- Ca4TiN4 in P-1, #2: HSEsol volume per atom 15 A^3/atom [experiment: volume 15.77 Å³/atom (diffraction)]
- ZnPd(BO3)2 in P21/c, #14: HSE06 theoretical lowest direct bandgap 2.28 eV, theoretical SOC-corrected band gap 2.22 eV
- B1 calcium oxide, ion: H, by: interstitial, directions: 3: a learned potential (on structures that it relaxed and DFT didn't) ML-potential 3D percolation barrier for interstitial H migration 0.78 eV
- Rb2HfSI4 in P4/mmm: HSE06 theoretical bandgap energy 2.9 eV
- Ba2LaC10O3 in Pmmn: r2SCAN elongation of the equilibrium crystal shape 1.12, flatness of the crystal's equilibrium form 6.42, surface area fraction of the dominant form on the equilibrium crystal shape 71 %, average surface energy of the equilibrium crystal shape 0.65 J/m², ΔEf (5 nm particle) -0.997 eV per atom
- tetragonal Na3PS4 in P-421c: HSE06 net spin moment 0.0 Bohr magnetons per atom
- SrSiO3 (strontium metasilicate) in P-1, #2: a learned potential, on slabs that it relaxed and DFT didn't area-weighted surface energy of the Wulff shape (MLIP-relaxed slabs, no DFT relaxation) 1.04 J/m², Wulff area fraction of the main facet family from slabs relaxed with a machine-learning potential but not with DFT 29 %, flatness of the Wulff construction from slabs optimized with a machine-learned interatomic potential and not with DFT 1.51, elongation of the Wulff construction from slabs optimized with a machine learning interatomic potential but not with DFT 1.05, equilibrium morphology sphericity (slabs optimised by ML potential, not by DFT) 0.90
- La2LuZr4S10 in Cmcm, #63: r2SCAN formation enthalpy -2.1 eV per atom